In2O3 (No. 60), uniaxial strain ∥ [010]: +1.5%, transverse dimensions constant by DFT (PBEsol) (remark: without LO-TO splitting) → highest optical phonon frequency at Γ 586 cm^-1; vs measured: unstrained In2O3 (cubic bixbyite, Ia-3): highest zone-centre phonon 628 cm⁻¹ (powder, 300 K, Raman scattering)